Computed values

Re2W5Ge2 (I4/mmm) by r²SCAN → mean atomic volume 15 Å³/atom
MnN (P4/mmm) by r²SCAN → mean atomic volume 9 Å³/atom
HfInCsBr6 (F-43m) by r2SCAN+rVV10 → mean atomic volume 33 Å³/atom
D8₈ Mn5Si3 by r²SCAN → mean atomic volume 13 Å³/atom [measured: volume 12.44 Å³/atom (diffraction)]
Tl2GeO3 (C2/c) by HSE06 → mean atomic volume 21 Å³/atom
HoAsO4 (I41/amd) by HSE06 → mean atomic volume 13 Å³/atom
Al35GdN36 (P3m1) by r²SCAN → mean atomic volume 11 Å³/atom
ThCN (C2/m) by r²SCAN → mean atomic volume 17 Å³/atom
CuAg5Na2O8 (P-4m2) by r²SCAN → mean atomic volume 12 Å³/atom
Na2Y2Hg3 (R-3m) by r2SCAN+rVV10 → mean atomic volume 25 Å³/atom
Ta2Ba2O7 (Cmcm) by r²SCAN → mean atomic volume 15 Å³/atom
Fe2HfSi2 (I4/mmm) by r²SCAN → mean atomic volume 14 Å³/atom
Ru3ThDy3 (R3m) by r²SCAN → mean atomic volume 22 Å³/atom
Al4BeTl4Si2S13 (I-4c2) by r²SCAN → mean atomic volume 26 Å³/atom
Mg3Rh2Pt2Hg2H (I4/mmm) by GGA-PBEsol → mean atomic volume 15 Å³/atom
Mn3Pb2O8 (R-3m) by r2SCAN+U+rVV10 → mean atomic volume 13 Å³/atom
Ga2PBr3 (I-42d) by r²SCAN → mean atomic volume 28 Å³/atom
MoVCuS4 (P21/c) by r²SCAN → mean atomic volume 17 Å³/atom
La (P4132) by r2SCAN+rVV10 → mean atomic volume 36 Å³/atom [measured: La (Fm-3m): volume 37.30 Å³/atom (diffraction)]
Na2KSb (Fm-3m) by r2SCAN+rVV10 → mean atomic volume 28 Å³/atom
Al2PbSi2O8 (P-3) by r²SCAN → mean atomic volume 14 Å³/atom
BiLaO3 (P4/nmm) by r2SCAN+U → mean atomic volume 17 Å³/atom
anatase-type ZrO2 by GGA-PBEsol → mean atomic volume 14 Å³/atom [measured: ZrO2 (P21/c): volume 11.88 Å³/atom (diffraction)]
CaTe2O7 (P212121) by r²SCAN → mean atomic volume 14 Å³/atom